First-principles data

With HSE06 hybrid DFT, we obtain for Ga2BaSiS6 (space group P1, triclinic) a magnetization M of 0.00 μ_B/atom.
Calculations on NbTi3C4 (space group Cmmm, orthorhombic) with r2SCAN meta-GGA yield a magnetization M of 0.00 μ_B/atom.
Calculations on D019 Ir3W with the RPA on formation and cohesion (on r²SCAN's orbitals) yield a RPA cohesive energy of 7.90 eV atom⁻¹ and a formation energy in the random phase approximation of -0.356 eV atom⁻¹.
With HSE06 hybrid DFT, we obtain for ZrHf2N4 (space group Cmcm, orthorhombic) a computed minimum direct energy gap of 1.00 eV.
Calculations on ZnYPO (space group R-3m, rhombohedral) with AMSET (on r²SCAN's bands) yield a μ_n in the cell of 36.8 cm²/Vs and a hole mobility μ_p in the solar cell of 56.9 cm²/Vs.
Calculations on AlCo2Gd2(001) surface (space group Immm, orthorhombic) with r2SCAN meta-GGA yield a γ_surf of 1.05 J m⁻².
Calculations on ZrSbSe(011) surface (space group Immm, orthorhombic) with r²SCAN+rVV10 yield a work function Φ of 4.75 eV.
Calculations on delafossite cuprous chromite with r²SCAN+U yield a maximum magnetic moment on an individual atom of 2.44 Bohr magnetons, a magnetic polarization J of 0.00 T and an E(lowest non-FM order) − E(FM) of -7 meV per magnetic atom. In experiments on it, the ordered moment is 2.8 μB (for Cr, give or take 0.2, the largest moment of an elliptical helix, at 5 K, by neutron diffraction, on a single crystal).
Calculations on Bi2LiCl7 (space group P-1, triclinic) with r²SCAN+rVV10 yield a modulus of rigidity (G) of 9 GPa and a Young modulus of 22 GPa.
Calculations on Ga2Fe6B (space group P-62m, hexagonal) with r2SCAN meta-GGA yield a mass per unit volume of 7.73 g/cm3, an E_hull (compound itself excluded from the hull) of 21 meV atom⁻¹, a crystal binding energy relative to isolated atoms of 4.57 eV atom⁻¹ and a DOS(E_F) of 0.64 per eV per atom.
With AFQMC on cohesion (with the RPA's size correction), we obtain for rutile germanium dioxide an E_coh (AFQMC) of 5.07 eV atom⁻¹ and a proportion of the cohesion energy arising from correlation effects of 44 %. Experiment gives it a cohesive energy of 4.9919 eV per atom (tetragonal, 0 K).
With r²SCAN+D4, we obtain for BiAu2 (space group Fd-3m, cubic) a bulk modulus K of 116 GPa.
With G₀W₀@r²SCAN (with r²SCAN's spin-orbit coupling added), we obtain for HgCdSeS (space group Cc) a minimum vertical band gap from one-shot GW with spin-orbit coupling of 0.82 eV and a computed E_g,dir − E_g (G0W0+SOC) of 0.00 eV.
Calculations on Ge2Sb2Se5 (space group P-3m1, trigonal) with r²SCAN+rVV10 yield a modulus of rigidity (G) of 28 GPa and a Young modulus of 68 GPa.
Calculations on Ru3Al2Si (space group Cmmm) with r2SCAN meta-GGA yield a bulk modulus K of 242 GPa.
Calculations on Al6Fe(110) surface (space group Cmcm, orthorhombic) (no spin) with r2SCAN meta-GGA yield a γ_surf of 1.32 J m⁻².
With r2SCAN meta-GGA, we obtain for Co3Mn2Si (space group P63/mmc, hexagonal) a computed VBM–CBM gap of 0.00 eV.
Calculations on Cr4Li3O8 (space group R-3m, rhombohedral) with r²SCAN+U yield a magnetization M of 0.00 μ_B/atom.
With r²SCAN+U, we obtain for mercury(II) molybdate (space group C2/c, monoclinic) a computed VBM–CBM gap of 2.61 eV.
With r2SCAN meta-GGA, we obtain for Ruddlesden–Popper Sr3Ti2O7 (space group I4/mmm) a modulus of rigidity (G) of 93 GPa and a Young modulus of 232 GPa.
Calculations on CrPdTe4 (space group P2/m, monoclinic) with r²SCAN+rVV10 yield an average volume per atom of 25.6 Å3/atom.
With r²SCAN+U, we obtain for V4Zn2O9 (space group P-1, triclinic) a maximum magnetic moment on an individual atom of 1.42 Bohr magnetons, a magnetic polarization J of 0.46 T and an E(lowest non-FM order) − E(FM) of 5 meV per magnetic atom.
With r²SCAN, harmonic, we obtain for Cs2Te2 (space group Pbam, orthorhombic) a r2SCAN frequency of the lowest optical mode at Γ (negative values denote imaginary frequencies) of 26 1/cm, an ω_max(Γ) (r2SCAN, no LO-TO splitting) of 173 1/cm, an ω_min at cell-doubling q-points (r2SCAN, negative if imaginary) of 18 1/cm, a largest imaginary phonon frequency (r2SCAN, given as negative, 0 if none) of 0 1/cm, a maximum phonon wavenumber at the r2SCAN level of 173 1/cm and a centre of gravity of the r²SCAN vibrational density of states of 64 1/cm.
With r2SCAN meta-GGA, we obtain for geikielite (MgTiO3) (space group R-3) an average volume per atom of 10.2 Å3/atom. Experimentally, it has a volume of 10.25 Å³/atom (diffraction).